Computed values

At the DFT-LDA level, Hf2Si in I4/mcm shows a V/N of 18 Å^3/atom.
At the PBE+D3(BJ) level, a sheet of InTe in P63/mmc (1 layer) shows a mean NN distance of 2.816 angstrom, a separation of the outermost nuclei along the surface normal of 5.594 angstrom and a lattice parameter a of 4.296 angstrom.
At the optB88-vdW level, 2H-TaS2 (remark: doubtful: it includes the strain energy of another functional's geometry) shows a formation energy of -1.3 eV per atom. As measured, it has a formation enthalpy of -354 kJ/mol (powder, Kubaschewski's thermochemical tables).
At the BLYP level, the β-Si3N4 (0001) surface (5.8 Å thin film) (remark: doubtful: it includes the strain energy of another functional's geometry) shows an E_surf of 2.5 J m-2. In the lab, Si3N4 (phase not stated) shows a mean surface energy of 1.8 J/m² (clean powder).